DFT results

ScGeTe (P4/nmm) | r²SCAN | volume per atom: 22.3 Å^3/atom
Ti7Ta3C8 (Pm) | GGA-PBEsol | volume per atom: 11.1 Å^3/atom
trigonal Hf1 Mg2 N2 (P-3m1, no. 164) | r2SCAN+rVV10 | volume per atom: 13.3 Å^3/atom
orthorhombic Li1 Mo2 O8 Sc1 W1 (Cmc21, no. 36) | HSE | volume per atom: 11.0 Å^3/atom
Be8BAsSe2S6 (P3m1) | r²SCAN | volume per atom: 15.0 Å^3/atom
BaMn2OTe2 (Imm2) | r2SCAN+rVV10 | volume per atom: 27.5 Å^3/atom
Ru7B3 (P63mc) | r²SCAN | volume per atom: 11.3 Å^3/atom; vs measured: volume = 11.37 Å³/atom (diffraction)
delafossite AgScO2 | r²SCAN | volume per atom: 13.8 Å^3/atom
Zn5In18AlO5N19 (Pm) | r2SCAN+rVV10 | volume per atom: 14.4 Å^3/atom
Mn4FeAl5Si5 (I4mm) | r²SCAN | volume per atom: 11.9 Å^3/atom
monoclinic Cs1 Fe1 Mn2 O6 (C2/m, no. 12) | r2SCAN+U | volume per atom: 15.7 Å^3/atom
cubic Co3 Ga4 (Im-3m, no. 229) | r²SCAN | volume per atom: 12.9 Å^3/atom
tetragonal As1 Ni3 (I4/mmm, no. 139) | GGA-PBEsol | volume per atom: 11.1 Å^3/atom
monoclinic O6 Si2 V1 (C2/c, no. 15) | r2SCAN+U | volume per atom: 11.4 Å^3/atom
tetragonal Cu1 Ta1 W3 (P4/nmm, no. 129) | revTPSS | volume per atom: 15.2 Å^3/atom
monoclinic tungsten(IV) oxide | r²SCAN | volume per atom: 11.1 Å^3/atom; vs measured: volume = 11.09 Å³/atom (diffraction)
hexagonal gallium(II) selenide (GaSe) (P-6m2, no. 187) | vdW-DF-cx | volume per atom: 24.5 Å^3/atom; vs measured: volume = 24.14 Å³/atom (diffraction)
BiZn(OH)Te2·5H2O (Cm) | optB86b-vdW | volume per atom: 13.4 Å^3/atom
Ni3PdAs4 (P-3m1) | r²SCAN | volume per atom: 14.9 Å^3/atom
CuReO4 (P3121) | r2SCAN+U | volume per atom: 16.9 Å^3/atom
monoclinic Ba1 Er1 O6 Sb1 Sr1 (Cm, no. 8) | r2SCAN+rVV10 | volume per atom: 14.3 Å^3/atom
triclinic Ca9 Hg11 O20 (P-1, no. 2) | r2SCAN0 | volume per atom: 18.1 Å^3/atom
trigonal In1 S3 Si1 (P-31m, no. 162) | r2SCAN+rVV10 | volume per atom: 21.9 Å^3/atom
cubic B6 O13 Zn4 (I-43m, no. 217) | r²SCAN | volume per atom: 9.1 Å^3/atom; vs measured: volume = 9.10 Å³/atom (diffraction)